Computed values

compound, symmetry, system, functional, remark, result, measured
Li2O, Pnma, -1.5% biaxial strain in the (100) plane, rigid-ion Morse (force field), -, volume 7.6 Å³ per atom, unstrained Li2O (Fm-3m): volume 8.19 Å³/atom (diffraction)
tetragonal GaCuPd2, P4/mmm, biaxially strained by -1.6% in the (001) plane, GGA-PBEsol, without LO-TO splitting, highest zone-center phonon 239 cm⁻¹, -
triclinic C11H7AuIN, P-1, at 8 GPa, r2SCAN+D3(BJ), -, volume 9.6 Å³ per atom, "C11H7AuIN (P-1) at ambient pressure: volume 13.35 Å³/atom (296 K, diffraction)"
Nb5Sn, Cmmm, -, PET-MAD-S 1.6 (machine-learned potential), -, bulk modulus 144 GPa, -
monoclinic Ti3Se4, C2/m, -, PBEsol+DMFT, -, largest lasting moment of a d shell in the paramagnet 0.481 μB; largest instantaneous moment of a d shell 1.600 μB; mass enhancement of the quasiparticles 1.384, -
orthorhombic Bi2PbBa2, Ibam, -, HSE06 hybrid DFT, doubtful: the gap is so narrow that the bands may be inverted, hole mass (harmonic mean over directions) 0.255 m_e, -
tetragonal Mn2CeBaO6, P4/mmm, -, HSE06 hybrid DFT, doubtful: the cell isn't fully relaxed, formation energy -2.56 eV per atom, -
Pt, R-3m, -2% biaxial strain in the (0001) plane, MS2, -, density of states within about 0.2 eV of the Fermi level 1.484 states/eV per atom; mean Fermi velocity 4.417 10⁵ m/s, -